First-principles data

Crystal  Symmetry  System  Functional  Calculated electronic band gap [eV]  experiment
AgGe2P3  Cc  -  DFT (LDA)  0.00  -
CaAuAl<sub>2</sub> intermetallic  Cmcm  (001) surface plane, slab thickness = 3.5 Å  DFT (r2SCAN)  0.00  -
Cs2CaCl2I2  I4/mmm  -  hybrid DFT (HSE06)  5.36  -
Mg<sub>4</sub>PtSi<sub>2</sub> (magnesium platinum silicide)  R-3m  (11-20) surface plane, slab thickness = 6.6 Å  DFT (PBEsol)  0.00  -
ordered Sn<sub>0.2</sub>Ge<sub>0.8</sub>S<sub>0.4</sub>Te<sub>0.6</sub>  R3m  (11-20) surface plane, slab thickness = 4.1 Å  SOGGA  0.94  -
Sc<sub>3</sub>SiSe  P2<sub>1</sub>/m  (100) surface plane, slab thickness = 14.9 Å  hybrid DFT (HSE06)  0.00  -
WFePt<sub>2</sub> intermetallic  P4/mmm  (110) surface plane, slab thickness = 3.8 Å  HSEsol  0.00  -
BaSr<sub>2</sub>Mg<sub>2</sub>In<sub>2</sub> intermetallic  R-3m  (11-20) surface plane, slab thickness = 13.0 Å  hybrid DFT (HSE06)  0.00  -
Hf<sub>2</sub>SnSe<sub>5</sub>Te  Cm  atomically thin sheet, 1L  HSE06+D3  0.51  -
Ba<sub>5</sub>Zn<sub>4</sub>Ga intermetallic  P4/mmm  (110) surface plane, slab thickness = 11.3 Å  HSE12s  0.00  -
HfZr<sub>2</sub>NbN<sub>4</sub> (hafnium zirconium niobium nitride)  R-3m  -  hybrid DFT (HSE06)  0.00  -
AuInTe<sub>2</sub> (gold indium telluride)  Pccm  -  TASK  1.36  -
YO<sub>2</sub> (yttrium oxide)  C2/m  (010) surface plane, slab thickness = 7.4 Å  vdW-DF2  2.21  -
Ca<sub>3</sub>Al<sub>2</sub>Si<sub>2</sub> (calcium aluminum silicide)  Immm  (010) surface plane, slab thickness = 11.1 Å  HSE12  0.00  -
delafossite ScCuO<sub>2</sub>  R-3m  (11-20) surface plane, slab thickness = 6.4 Å  vdW-DF3-opt2  2.34  bulk ScCuO2 (3-layer polytype, R-3m): optical gap = 3.88 eV (powder, UV-vis absorption spectra)
Zr<sub>2</sub>TaRh intermetallic  P4/mmm  -  WC  0.00  -
MgScZr intermetallic  P4/nmm  (100) surface plane, slab thickness = 8.0 Å  TASK  0.00  -
BaZnAl<sub>2</sub> intermetallic  R-3m  (11-20) surface plane, slab thickness = 4.3 Å  DFT (r2SCAN)  0.00  -
Ti<sub>3</sub>Al intermetallic  I4/mmm  (100) surface plane, slab thickness = 3.9 Å  hybrid DFT (HSE06)  0.00  bulk Ti3Al (P63/mmc): band gap = 0 eV (metallic, no gap)
TaVCrC<sub>2</sub> (tantalum vanadium chromium carbide)  R3m  (11-20) surface plane, slab thickness = 5.9 Å  HISS  0.00  -
RbZnP (rubidium zinc phosphide)  P6<sub>3</sub>/mmc  (11-20) surface plane, slab thickness = 4.1 Å  hybrid DFT (HSE06)  1.80  -
Nb<sub>10</sub>C<sub>7</sub> (niobium carbide)  C2/m  (110) surface plane, slab thickness = 9.7 Å  DFT (PBEsol)  0.00  -
Ir<sub>3</sub>Zn intermetallic  P-6m2  (11-20) surface plane, slab thickness = 6.8 Å  MVS  0.00  -
LuHCl  R-3m  atomically thin sheet, N = 2 layers  r2SCAN+D3(BJ)  0.00  -